Simulation summary

FeCd2 in Cmcm by r²SCAN -> cell volume per atom 17.8 Å³ per atom
lithium zinc arsenide LiZnAs in No. 129 by N12 -> cell volume per atom 16.5 Å³ per atom
strontium lead fluoride SrPbF6 in No. 148 by GGA-PBEsol (remark: doubtful) -> cell volume per atom 21.5 Å³ per atom; vs experiment: SrPbF6 (P42/mmc): volume 15.20 Å³/atom (diffraction)
AlPS2TeSe in No. 1, superlattice period 2 + 2 by r²SCAN -> cell volume per atom 27.0 Å³ per atom
strontium silver lithium silicide SrAgLiSi2 in No. 119 by DFT-LDA -> cell volume per atom 18.8 Å³ per atom
cubic Ti2C by r2SCAN+SOC -> cell volume per atom 13.3 Å³ per atom
lead telluride PbTe in No. 194 by TM -> cell volume per atom 34.3 Å³ per atom; vs experiment: PbTe (Fm-3m): volume 29.18 Å³/atom (diffraction)
Mo7Rh intermetallic in No. 123 by MACE-MPA-0 (machine-learned potential) -> cell volume per atom 15.5 Å³ per atom
ThOHI in No. 166 by r2SCAN+D3(BJ) -> cell volume per atom 19.8 Å³ per atom
CaInSCl in No. 160 by r2SCAN+rVV10 -> cell volume per atom 27.7 Å³ per atom
HgAlSBr in No. 156 by vdW-DF3-opt2 -> cell volume per atom 27.3 Å³ per atom
NbNi3 in Pm-3m by r²SCAN -> cell volume per atom 12.2 Å³ per atom; vs experiment: NbNi3 (Pmmn): volume 12.32 Å³/atom (diffraction)
L10 PdCu by GGA-PBEsol -> cell volume per atom 13.0 Å³ per atom; vs experiment: PdCu (Pm-3m): volume 13.34 Å³/atom (diffraction)
Co3Ni in Pm-3m, at 3 GPa by r²SCAN -> cell volume per atom 10.6 Å³ per atom
wurtzite BeTe by HSE -> cell volume per atom 22.3 Å³ per atom
SbGaSO6 in No. 149 by GGA-PBEsol -> cell volume per atom 10.9 Å³ per atom
Cu2ZnSnSeSTe2 in Cm by HISS -> cell volume per atom 24.9 Å³ per atom
Ge3Si in R3m, +1% biaxial strain in the (0001) plane by AM05 -> cell volume per atom 22.7 Å³ per atom
MgGa2Ge2 in I4/mmm by MACE-MPA-0 (machine-learned potential) -> cell volume per atom 21.0 Å³ per atom
Mo3Pb intermetallic in No. 223 by SG4 -> cell volume per atom 16.8 Å³ per atom
NiS6F2 in C2/m by optB88-vdW -> cell volume per atom 18.5 Å³ per atom
La3YO in Pm-3m by r²SCAN -> cell volume per atom 28.0 Å³ per atom
AgAuO2 in Cmcm by HSE -> cell volume per atom 16.1 Å³ per atom
MgScIrNi in F-43m by DFT-LDA -> cell volume per atom 14.5 Å³ per atom